Crystal; Space group; System; Method; Remark; Result; measured
monoclinic Lu2Hf2O7; C2/m; -; Boltzmann equation in the hybrid HSE06; -; "off-diagonal share of the phonon thermal conductivity at 300 K calculated with HSE06 5.64 %; highest-to-lowest directional ratio of lattice thermal conductivity κ_l at 300 K obtained by solving the BTE with HSE06 1.09; lowest directional lattice thermal conductivity at 300 K from the Boltzmann transport equation with HSE06 5.33 W/m-K; mean phonon Γ/ω (HSE06, 300 K) 3.1 %; HSE06-BTE ⟨κ_l⟩ at 300 K 5.51 W/m-K"; -
orthorhombic NbNiAs2; Pnma; -; Meep, on r²SCAN; -; "contrast of the reticle's dense line/space pattern 92.7 %; reticle-induced offset in best focus between two pitches 8.5 nm"; -
rhombohedral Li4SrP2; R-3m; -; r²SCAN+rVV10; -; lattice thermal conductivity along the most conductive direction at 300 K (BTE, r2SCAN) 4.49 W/m-K; -
AuCu3-type ThIn3; -; -; DFT-r2SCAN; -; net magnetic moment μ 0.00 μ_B/atom; -
Zn2TeS; R3m; temperature: 300, grain: 20, mass of: S, mass: 79.0; Boltzmann equation in r²SCAN+rVV10, with S's mass set to 79; -; κ_l,avg (T = 300 K, grain size 20 nm, BTE/r2SCAN, mass of one species altered) 2.92 W/m-K; -
UIrAl; P-62m; -; DFT-r2SCAN; -; calculated band gap E_g 0.00 eV; -
triclinic Sc4Ga4O11; P1; -; the Bethe-Salpeter equation (on r²SCAN's bands); -; "E_b^BSE (lowest singlet exciton) 0.442 eV; E(S_1) − E(T_1) 389.5 meV; oscillator strength of the first bright exciton along its strongest polarization direction 3.7 per nm³; first bright exciton's total oscillator strength 1.22 per nm³; energy spacing from the lowest singlet exciton (S_1) to the first nondark one 0.000 meV; energy of the first bright exciton relative to the lowest singlet exciton 0.000 meV"; -
Sr2CuSi3; Fmmm; -; DFT-r2SCAN; -; bulk modulus B_0 67 GPa; -
trigonal LuGaBr; P-3m1; -; r²SCAN+rVV10; -; "phonon mean-free-path at a normalised accumulated thermal conductivity of 0.5 at 300 K (Peierls–Boltzmann equation, r²SCAN) 52.9 nm; relative weight of four-phonon processes in the scattering of heat-conducting phonons at 300 K (r2SCAN Boltzmann transport) 6.2 %"; -
orthorhombic SiTe; Cmc21; -; r²SCAN+D4; -; "ρ 4.46 g/cm^3; energy relative to competing phases 63 meV atom⁻¹"; -
BaGeTeO6; P-6c2; -; r²SCAN+rVV10; -; "ρ 5.52 g/cm^3; energy relative to competing phases -55 meV atom⁻¹; cohesive energy per atom 4.90 eV per atom"; -
monoclinic Sr2ScSbO6; P21/c; -; DFT-r2SCAN; -; "lattice thermal conductivity κ_a at 300 K from r2SCAN BTE calculations 3.26 W/m-K; lattice thermal cond. κ_latt ∥ b (T = 300 K, r2SCAN, Boltzmann eq.) 3.79 W/m-K; κ_L,c(300 K) from DFT (r2SCAN) + phonon BTE 3.24 W/m-K; phonon mean-free-path at a normalised accumulated thermal conductivity of 0.5 at 300 K (Peierls–Boltzmann equation, r²SCAN) 16.8 nm; average LTC at 300 K excluding isotope scattering, from r2SCAN Boltzmann transport calculations 3.41 W/m-K; relative weight of four-phonon processes in the scattering of heat-conducting phonons at 300 K (r2SCAN Boltzmann transport) 13.1 %"; -
SrGaAsO; P63mc; wavelength: 589; HSE06 with independent particles; -; "HSE06 absorption coefficient at 589 nm 0 per μm; HSE06 high-frequency dielectric constant in the independent-particle approximation 6.41"; -
orthorhombic GdGa; Cmcm; -; DFT-r2SCAN; -; "G 40 GPa; Young modulus 100 GPa"; -
orthorhombic CdGaON; Pca21; -; r²SCAN+D4; -; net magnetic moment μ 0.00 μ_B/atom; -
orthorhombic V6Mo5Fe; Immm; -; DFT-r2SCAN; -; bulk modulus B_0 215 GPa; -
monoclinic LaAsP4; P21/m; -; r²SCAN+rVV10; -; calculated band gap E_g 0.25 eV; -
orthorhombic BaSbTe3; P212121; -; r²SCAN, harmonic; -; "r2SCAN frequency of the lowest optical mode at Γ (negative values denote imaginary frequencies) 20 cm⁻¹; ω_max(Γ) (r2SCAN, no LO-TO splitting) 160 cm⁻¹; r2SCAN frequency of the softest cell-doubling mode (imaginary shown as negative) -18 cm⁻¹; max. imag. phonon freq. (r2SCAN, listed as negative, 0 if none) -18 cm⁻¹; maximum phonon frequency (r2SCAN) 165 cm⁻¹"; -
CaRhBi; Pnma; gap: HSE06; r²SCAN+rVV10, with independent particles; -; "film thickness required to reach an optical density of 3 at 193 nm 62 nm; n (film, λ = 193 nm) 1.81; thin-film extinction coefficient (k) at λ = 193 nm 1.72"; -
cubic BaZrO3; -; -; r²SCAN with the gap of HSE06, with independent particles; -; "thin-film extinction coefficient (k) at λ = 365 nm 0.00; n (film, λ = 365 nm) 2.15"; -
rhombohedral Bi6VO12; R-3; -; DFT-r2SCAN; -; bulk modulus B_0 86 GPa; -
triclinic LaC; P-1; -; DFT-r2SCAN; -; net magnetic moment μ 0.00 μ_B/atom; -
monoclinic HfO2; P21/c; -; Boltzmann equation in the hybrid HSE06; -; "off-diagonal share of the lattice thermal conductivity at 300 K in an HSE06 BTE calculation 2.89 %; highest-to-lowest directional ratio of lattice thermal conductivity κ_l at 300 K obtained by solving the BTE with HSE06 1.22; lowest directional lattice thermal conductivity at 300 K from the Boltzmann transport equation with HSE06 10.44 W/m-K; mean relative phonon linewidth at 300 K (BTE, HSE06) 1.43 %; HSE06-BTE ⟨κ_l⟩ at 300 K 11.96 W/m-K; orientation-averaged phonon thermal conductivity at 300 K for a crystallite size of 20 nm, calculated with the HSE06 hybrid functional 5.11 W/m-K"; thermal conductivity 1.14 W/(m K) (monoclinic)
tetragonal ordered ZnTe0.5Se0.5; I-42d; -; DFT-r2SCAN; -; "lattice thermal conductivity κ_a at 300 K from r2SCAN BTE calculations 11.14 W/m-K; lattice thermal cond. κ_latt ∥ b (T = 300 K, r2SCAN, Boltzmann eq.) 11.14 W/m-K; κ_L,c(300 K) from DFT (r2SCAN) + phonon BTE 11.01 W/m-K; phonon mean-free-path at a normalised accumulated thermal conductivity of 0.5 at 300 K (Peierls–Boltzmann equation, r²SCAN) 110.8 nm; average LTC at 300 K excluding isotope scattering, from r2SCAN Boltzmann transport calculations 11.55 W/m-K; relative weight of four-phonon processes in the scattering of heat-conducting phonons at 300 K (r2SCAN Boltzmann transport) 14.6 %"; -
RuAs4; C2/m; -; Boltzmann equation in r²SCAN; without scattering by electrons; "r2SCAN Boltzmann-transport lattice thermal conductivity anisotropy (highest/lowest direction) at 300 K 1.54; lowest directional κ_L at 300 K (r2SCAN, phonon BTE) 19.24 W/m-K; r2SCAN direction-averaged lattice thermal conductivity κ_L at 300 K 24.9 W/m-K"; -
wurtzite ZnS; P63mc; -; DFT-r2SCAN; -; "ρ 4.13 g/cm^3; energy relative to competing phases -597 meV atom⁻¹; cohesive energy per atom 3.19 eV per atom"; "density 4.09 g/cm³ (wurtzite 2H, X-ray density); ZnS (phase not stated): cohesive energy 3.16 eV per atom"
Fe2Al4O9; P-3c1; -; DFT-HSE06; -; calculated E_g^dir 3.97 eV; -
tetragonal Ti2MoAu; P4/mmm; -; DFT-r2SCAN; -; bulk modulus B_0 170 GPa; -
rhombohedral In3Te2; R-3m; -; DFT-r2SCAN; -; ΔH_f -0.35 eV per atom; -
cubic YAg; Pm-3m; -; r²SCAN+rVV10; -; ΔH_f -0.32 eV per atom; formation enthalpy -53.6 kJ/mol
CuAl2Se4; I-4; -; r²SCAN+rVV10; -; bulk modulus B_0 39 GPa; -
tetragonal ZrTa2N; I4/mmm; -; r²SCAN, with independent particles; -; "thin-film extinction coefficient (k) at λ = 365 nm 2.31; n (film, λ = 365 nm) 2.67"; -